{"formula": "Rh3IrBiSb3", "sg": "Pm", "xc": "r²SCAN", "ρ [g/cc]": 11.61, "energy above the convex hull of competing phases [meV/atom]": 61, "crystal binding energy relative to isolated atoms [eV atom⁻¹]": 4.52, "density of states at the Fermi energy [per eV per atom]": 0.44}
{"formula": "gallium iridium selenide GaIrSe₂", "sg": "Pmc2₁", "case": "no spin", "xc": "r2SCAN+rVV10", "ΔHf [eV atom⁻¹]": -0.44}
{"formula": "Na₃Sb₂Te₃", "sg": "R3", "case": "no spin", "xc": "r2SCAN+rVV10", "atomic volume [Å3/atom]": 34.1}
{"formula": "K₂Co(CO₃)₂", "sg": "P1̄", "xc": "r2SCAN+rVV10", "ΔHf [eV atom⁻¹]": -1.71}
{"formula": "lead tin telluride PbSn₄Te₅", "sg": "I4/mmm", "xc": "r2SCAN+rVV10", "atomic volume [Å3/atom]": 32.2}
{"formula": "titanium nickel silicide Ti₈Ni₉Si₂", "sg": "P6̄m2", "xc": "the learned potential PET-OMATPES, at its own relaxed structure and not DFT's", "volume after relaxation with a machine-learning potential only [Å3/atom]": 12.81, "energy of formation from structural optimisation using only a machine-learning force field [eV atom⁻¹]": -0.527, "ML-predicted energy above hull at the ML-relaxed geometry [meV/atom]": 26}
{"formula": "magnesium tin nitride MgSnN₂", "sg": "I4₁/amd", "xc": "HSE", "calculated minimum direct band gap [eV]": 3.09, "measured": "MgSnN2 (alloy, Fm-3m): band gap = 2.3 eV"}
{"formula": "potassium vanadium tungsten bromide KVWBr₆", "sg": "P3", "xc": "r2SCAN+U+rVV10", "calculated minimum direct band gap [eV]": 3.23}
{"formula": "scheelite-type CaMoO₄", "xc": "GGA-PBE", "atomic volume [Å3/atom]": 13.5, "measured": "volume = 12.99 Å³/atom (298 K, diffraction)"}
{"formula": "lithium gallium tin sulfide LiGaSnS₄", "sg": "I4̄", "xc": "HSEsol", "calculated energy band gap [eV]": 3.40}
{"formula": "YAuAl intermetallic", "sg": "Pnma", "xc": "GGA-PBE", "atomic volume [Å3/atom]": 21.0}
{"formula": "CaHg6F8", "sg": "R-3m", "xc": "r2SCAN+rVV10", "ρ [g/cc]": 8.30, "energy above the convex hull of competing phases [meV/atom]": 71, "crystal binding energy relative to isolated atoms [eV atom⁻¹]": 2.81}
{"formula": "strontium manganese zinc arsenide SrMnZnAs₂", "sg": "P3̄m1", "xc": "r2SCAN+rVV10", "ρ [g/cc]": 5.29, "energy above the convex hull of competing phases [meV/atom]": 2, "crystal binding energy relative to isolated atoms [eV atom⁻¹]": 3.51}
{"formula": "thallium copper manganese sulfide TlCuMnS₂", "sg": "Cc", "xc": "r²SCAN", "atomic volume [Å3/atom]": 20.4}
{"formula": "LiSrLa3MnO8", "sg": "Amm2", "xc": "r2SCAN+U", "magnetization M [μB/atom]": 0.00}
{"formula": "manganese fluoride Mn₂F₃", "sg": "P3̄m1", "xc": "r2SCAN+U", "calculated minimum direct band gap [eV]": 0.72}
{"formula": "cesium cobalt arsenide CsCo₂As₂", "sg": "I4/mmm", "xc": "r²SCAN", "shear modulus μ [GPa]": 37.4, "modulus of elasticity in tension [GPa]": 90.8}
{"formula": "aragonite-type PbCO₃", "xc": "r2SCAN+rVV10", "atomic volume [Å3/atom]": 13.2, "measured": "volume = 13.54 Å³/atom (diffraction)"}
{"formula": "Cs3KZnSe3", "sg": "P31c", "xc": "HSE", "calculated energy band gap [eV]": 2.97}
{"formula": "rubidium sodium cobalt oxide Rb₂NaCoO₄", "sg": "I4̄2m", "xc": "GGA-PBE", "ΔHf [eV atom⁻¹]": -1.12}
{"formula": "niobium manganese boride NbMn₂B₄", "sg": "Immm", "xc": "r²SCAN", "atomic volume [Å3/atom]": 8.9}
{"formula": "zinc indium sulfide Zn₃In₂S₆", "sg": "P3m1", "xc": "HSE", "calculated energy band gap [eV]": 0.77, "measured": "optical gap = 2.74 eV (extrapolated as for an indirect gap, at room temperature, by diffuse reflectance, on a powder)"}
{"formula": "francium strontium bismuth arsenide Fr₂Sr₂BiAs", "sg": "P2₁/m", "xc": "r2SCAN+rVV10", "magnetization M [μB/atom]": 0.00}
{"formula": "Sr₂CuO₂I", "sg": "R3̄m", "xc": "r²SCAN", "r2SCAN electronic dielectric constant": 3.90}
{"formula": "TcH", "sg": "P63/mmc", "xc": "r²SCAN", "magnetization M [μB/atom]": 0.00}
{"formula": "CaCd2F6", "sg": "Immm", "xc": "r²SCAN", "magnetization M [μB/atom]": 0.00}
{"formula": "copper gallium aluminum sulfide Cu₂GaAlS₄", "sg": "P4̄2c", "xc": "r²SCAN", "ΔHf [eV atom⁻¹]": -0.83}
{"formula": "CsCr2F6", "sg": "Imma", "xc": "HSE", "atomic volume [Å3/atom]": 16.4}
{"formula": "Cs₃BO₃", "sg": "C2/m", "case": "no spin", "xc": "GGA-PBE", "ρ [g/cc]": 4.27, "crystal binding energy relative to isolated atoms [eV atom⁻¹]": 4.37}
{"formula": "GeO2", "sg": "I213", "xc": "GGA-PBE", "atomic volume [Å3/atom]": 21.9, "measured": "GeO2 (P42/mnm): volume = 9.21 Å³/atom (diffraction)"}
{"formula": "β-Ba₂TiO₄", "xc": "r2SCANh", "magnetization M [μB/atom]": 0.00}
{"formula": "yttrium magnesium hafnium sulfide Y₂MgHfS₆", "sg": "P2₁/c", "xc": "r²SCAN", "compression modulus [GPa]": 78}